Simulation summary

1. monoclinic CaGeO₈P₂ (No. 15): r2SCAN+rVV10 volume 11.4 Å³/atom [expt.: volume = 11.48 Å³/atom (293 K, diffraction)]
2. orthorhombic AgBO₄Zn₂ (No. 31): r2SCAN+rVV10 shear modulus 52 GPa, Young's modulus 140 GPa
3. tetragonal CMo₂PrSi₂ (No. 123): DFT (r2SCAN) formation energy -0.48 eV/atom
4. NbVO5 (Pnma): DFT (r2SCAN) bulk modulus 115 GPa
5. CaGaP (P4/nmm), (111) surface: DFT (r2SCAN) surface energy 0.47 J/m2
6. cubic AuSb (No. 225), (100) surface plane: r2SCAN+rVV10 work function 4.63 eV
7. Cu2CdGeSeS3 (Cm), interstitial Zn: the study of a defect (r2SCAN, against HSE06's band edges) defect's formation energy in mid-gap, under the growth that favours it 2.73 eV, interstitial's formation energy in mid-gap, from its element 1.36 eV
8. Li2Zn2TeO6 (C2/m): DFT (r2SCAN) formation energy -1.64 eV/atom
9. rhombohedral CaZr(BO₃)₂ (calcium zirconium borate) (No. 148): DFT (r2SCAN) formation energy -3.17 eV/atom
10. rhombohedral LaO₂Rb (No. 166): DFT (r2SCAN) volume 19.8 Å³/atom [expt.: volume = 19.82 Å³/atom (diffraction)]
11. cubic In₅Se₈ (No. 216): r2SCAN+rVV10 (remark: the magnetic order is undecided) magnetic moment 0.04 μB/atom
12. monoclinic Fe₃GaNi₆ (No. 11), (102̄) surface plane: DFT (r2SCAN) surface energy 2.30 J/m2
13. trigonal ordered MoTe₁.₅Se₀.₅ (No. 156), neutral molybdenum vacancy (VMo): r2SCAN+rVV10 change of the net moment by a vacancy 2 μB
14. Sr4TiN4 (P-1): hybrid DFT (HSE06) formation energy -0.96 eV/atom
15. stage-1 potassium graphitide: DFT (r2SCAN) bulk modulus 111 GPa
16. tetragonal ordered Hf₀.₅Ti₁.₅As (No. 107): DFT (r2SCAN) volume 16.7 Å³/atom
17. cubic GaGeNi (No. 216): DFT (r2SCAN) bulk modulus 121 GPa
18. rhombohedral Ca₆Co₃O₁₂Rh (No. 148): r2SCAN+U calculated least direct gap 0.25 eV
19. tetragonal ordered Hg₀.₅Cd₀.₅Se (No. 122): r2SCAN+rVV10 magnetic moment 0.00 μB/atom
20. NaCl-type barium monotelluride, (100) surface plane: band alignment in G0W0 (on r2SCAN's bands) ionisation energy by G0W0 5.56 eV, electron affinity by G0W0 at the most stable face 2.53 eV [expt.: BaTe (cubic, Fm-3m): ionisation energy = 4.8 eV (298 K, photoelectric threshold), electron affinity = 1.43 eV (298 K)]
21. PdRu11O48 (C2): r2SCAN+rVV10 (remark: the magnetic order is undecided) largest atomic moment 0.39 μB, magnetisation 0.03 T, lead of parallel spins over the best other order 0.0 meV per magnetic atom
22. Ti7Nb8C16Bi (P-1): DFT (r2SCAN) density 6.90 g/cm³, energy above competing phases 222 meV/atom, cohesive energy 7.07 eV/atom, states at Fermi level 0.31 per eV per atom
23. tetragonal Hf₂Sb₃Zn (No. 115): DFT (r2SCAN) calculated band gap 0.00 eV
24. rhombohedral BiLuTe₃ (No. 160): hybrid DFT (HSE06) calculated least direct gap 1.42 eV, calculated band gap with spin-orbit coupling 0.09 eV